Calculated properties

Crystal	Space group	Case	Theory	Remark	Result	lab value
β-K$_3$AlF$_6$	-	-	optB86b-vdW	-	formation energy per atom -3.33 eV/atom	K3AlF6 (I41/a): formation enthalpy = -3358.1 kJ/mol
hauerite (MnS$_2$)	-	-	LAK	-	B$_0$ 66 GPa	bulk modulus = 65.9 GPa (pyrite, powder, 300 K, synchrotron XRD in diamond anvil cell)
Tl2Cu2SnS4	Ibam	on the r2SCAN structure	LC-ωPBE	-	calculated bandgap 5.35 eV	band gap = 1.4 eV (powder)
rhombohedral Ni$_3$S$_2$	-	-	r2SCAN+D4	-	volume per atom 13.0 Å3/atom	volume = 13.60 Å³/atom (diffraction)
orthorhombic I	-	-	r2SCAN0	of the electrons alone, at long wavelengths	index of refraction 2.38; birefringence magnitude 1.35	refractive index = 3.34 (at 1800 nm)
trigonal Mg$_3$Sb$_2$	#164	-	PBE	-	volume per atom 26.6 Å3/atom	volume = 26.18 Å³/atom (diffraction)
lawrencite (FeCl$_2$)	#166	-	rVV10	-	volume per atom 21.0 Å3/atom	volume = 21.91 Å³/atom (diffraction)
monoclinic GdCd$_4$O(BO$_3$)$_3$	#8	-	HSEsol	-	formation energy per atom -2.14 eV/atom	-
α-Cr$_2$O$_3$	-	-	optB88-vdW	-	volume per atom 9.7 Å3/atom	volume = 9.64 Å³/atom (diffraction)
monoclinic RbBiGeS$_4$	#14	-	r2SCAN+D4	-	volume per atom 27.3 Å3/atom	volume = 27.41 Å³/atom (153 K, diffraction)
orthorhombic CuGeO$_3$	#51	-	RPBE	it relaxed far from the starting structure	low-frequency dielectric constant 6.0	-
zinc-blende BP	-	-	HSE06+D3	-	low-frequency dielectric constant 8.5	static permittivity = 11 (cubic, 298 K)
CsCl-type TlBr	-	-	PBE0	-	electronic contribution to the dielectric constant 5.09	electronic permittivity = 5.4 (square of refractive index)
V2GeC	P63/mmc	-	BEEF-vdW	without LO-TO splitting	top zone-centre optical mode 670 1/cm	-
rock-salt TaC	-	-	r2SCAN	-	cohesive energy E$_{coh}$ 8.43 eV/atom	cohesive energy = 1635 kJ/mol (B1)
orthorhombic Mg$_2$GeSe$_4$	#62	-	revTPSS	-	lattice constant a 13.507 Å; cell length b 7.857 Å; cell parameter along the c axis 6.347 Å	-